{"formula": "SnSi5C6", "sg": "R3", "case": "-1% uniaxial strain along [0001]", "xc": "r2SCAN+rVV10", "directionally averaged hole effective mass (harmonic mean) [m0]": 0.594}
{"formula": "simple cubic barium bismuth oxide", "xc": "WC", "mean atomic volume [A^3/atom]": 16.9, "experiment": "BaBiO3 (C2/m): volume = 16.35 Å³/atom (diffraction)"}
{"formula": "Ca2Si3O8", "sg": "C2/m, No. 12", "case": "under biaxial strain of +0.5% in the (001) plane", "xc": "HSE06+BSE", "589 nm reflectivity [%]": 8.637, "n(589 nm)": 1.832}
{"formula": "Co4MnTe6", "sg": "R-3, No. 148", "case": "(0001)-plane biaxial strain: -3%, cell clamped out of plane", "xc": "HSE", "remark": "not the ground state; doubtful", "total energy per atom referenced to zero strain [meV/atom]": 19.66, "half-trace of the in-plane stress tensor (compression negative) [GPa]": -5.264}
{"formula": "AgCuCl6", "sg": "R-3", "case": "at 1.5 GPa", "xc": "r²SCAN", "589 nm reflectivity [%]": 52.90, "n(589 nm)": 1.406, "extinction coefficient at 589 nm": 2.480, "n(193 nm)": 1.791, "extinction coefficient at 193 nm": 0.142}
{"formula": "MoTa2S4Se2", "sg": "P-6m2, No. 187", "case": "under biaxial strain of +1.5% in the (0001) plane", "xc": "LDA", "density of states N(E) averaged over approximately E_F ± 0.2 eV [states/eV per atom]": 0.594, "total energy per atom referenced to zero strain [meV/atom]": 6.469, "half-trace of the in-plane stress tensor (compression negative) [GPa]": 3.576}
{"formula": "MnFe8Pd2Ni", "sg": "Pmm2", "xc": "BEEF-vdW", "remark": "doubtful", "total magnetic moment per atom [μB/atom]": 1.39}
{"formula": "V3Mo5", "sg": "Cmmm, No. 65", "xc": "GGA-PBEsol", "heat of formation [eV per atom]": -0.12}